Computed values

- copper gallium telluride(11-20) surface [#166], 8.1 Å thick layer: DFT-PBE work function 4.77 eV
- tetragonal hafnium oxide(100) surface, 5.3 Å thick layer: DFT-PBEsol electron affinity 2.10 eV [measured: HfO2 (phase not stated): electron affinity 2.5 eV]
- NbTiGe4(010) surface [#38], 9.3 Å thick layer: DFT-PBE work function 4.36 eV
- Nb2TaZrN4 [#156]: PET-MAD-S 1.6 (machine-learned potential) formation energy -1.48 eV per atom
- Li2PdO2 [Immm]: AM05 (remark: doubtful: it includes the strain energy of another functional's geometry) formation energy -1.38 eV per atom
- MgCdZn2O4 [Amm2]: hybrid DFT (HSE06) computed smallest direct gap 2.227 eV
- Cu3Ni2 [#12]: MACE-MPA-0 (machine-learned potential) volume 11.5 Å³ per atom
- In2Ga2PSb3 [Cm]: DFT-PBEsol energy of mixing from In4PSb3 and Ga4PSb3 in the Cm structure 21.96 meV/atom
- SiGe5N8 [#6], O at the N position (site 1 of 8), 1 of 16 replaced: DFT (r2SCAN) lattice constant a 7.971 Å, lattice constant b 3.059 Å, lattice constant c 7.972 Å, mean distance from the doped site to its 3 nearest neighbours 1.924 Å, change in volume per atom 1.764 %
- AlBN2 [#115], neutral B vacancy defect, relative to the pure elements, supercell of 64 atoms: WC (remark: doubtful: it includes the strain energy of another functional's geometry) formation energy 7.36 eV
- Al5Cu4Ag [#8]: PET-OMat-S (machine-learned potential) (remark: without LO-TO splitting) highest zone-center phonon frequency 365 cm⁻¹
- Ti2Si3C5 [R3m]: DFT-PBE lattice constant a 3.174 Å, lattice constant c 39.67 Å
- GeSi7 [#160], neutral Si vacancy defect (site 3 of 7), 32-atom supercell, Si-rich conditions: rev-vdW-DF2 (remark: doubtful: it includes the strain energy of another functional's geometry) formation energy 2.15 eV
- magnesium chromite [#141], neutral O vacancy defect, 28-atom supercell: B3LYP computed widest gap near the Fermi level 3.219 eV, computed gap between filled and empty levels 3.219 eV, net spin moment of the cell 0.000 μB, largest spin moment on one atom 2.507 μB [measured: MgCr2O4 (Fd-3m): optical gap 1.95 eV (nanostructure, diffuse reflectance)]
- nickel monosilicide [#59]: DFT (r2SCAN) density of states within about 0.4 eV of the Fermi level 0.266 states/eV per atom
- PtSnS2Se2 [#12], freestanding sheet, 1-layer slab: PBE+D3(BJ) computed smallest direct gap 1.516 eV
- Ta2TiC3 [C2/m], N substituting for C (next to 6 Ta), under -0.75% of biaxial strain in the (11-20) plane ({110} on the underlying cubic axes), 1 in 12: r2SCAN+rVV10 density of states within about 0.4 eV of the Fermi level 0.305 states/eV per atom
- Sn3PbO8(100) surface [#65], 10.2 Å thick layer: DFT-PBEsol electron affinity 6.76 eV
- SnCu3 [#194], In at the Sn position, 1 of 6 replaced: DFT-PBE lattice constant a 5.597 Å, lattice constant c 4.314 Å, mean distance from the doped site to its 12 nearest neighbours 2.781 Å, change in volume per atom -0.086 %
- germanium(001) surface, H-passivated thin film, t = 4.3 Å: DFT (LDA) ionization potential 5.60 eV
- TaTiS2(100) surface [#44], 4.9 Å thick layer: DFT-PBEsol work function 4.06 eV
- In2PAs [#25], neutral In vacancy defect (site 1 of 6), relative to the pure elements, supercell of 24 atoms: DFT-PBEsol formation energy 3.80 eV
- TaNbP2 [Cm], W substituting for Nb (site 1 of 3), 1 in 9: DFT-PBE density of states within about 0.4 eV of the Fermi level 0.229 states/eV per atom
- Sn2S3Se [#166], Bi at the Se position, 1 of 4 replaced: DFT-PBEsol lattice constant a 7.460 Å, lattice constant c 17.94 Å, mean distance from the doped site to its 3 nearest neighbours 3.091 Å, change in volume per atom 0.152 %
- zinc-blende SnGe(110) surface, H-passivated thin film, t = 11.0 Å: DFT-PBE electron affinity 4.18 eV
- phenacite-type germanium nitride(0001) surface, 6.2 Å thick layer: DFT-PBEsol ionization potential 6.27 eV
- CuNb [#194]: DFT-PBEsol formation energy 0.58 eV per atom
- scandium aluminate(11-20) surface [#161], 5.1 Å thick layer: DFT-PBE computed band gap 3.56 eV
- InHClF [#47]: PET-MAD-S 1.6 (machine-learned potential) volume 19.8 Å³ per atom
- hcp lithium [#194], substitutional W dopant, 1 of 48 replaced: DFT-PBEsol lattice constant a 3.037 Å, lattice constant c 4.928 Å, mean distance from the doped site to its 12 nearest neighbours 2.859 Å, change in volume per atom -3.525 %
- InZnScO4(11-20) surface [#160], 3.4 Å thick layer: DFT-PBE ionization potential 5.97 eV
- CuAu-ordered GaAlAs2 [P-4m2]: DFT-PBEsol lattice constant a 4.012 Å, lattice constant c 5.669 Å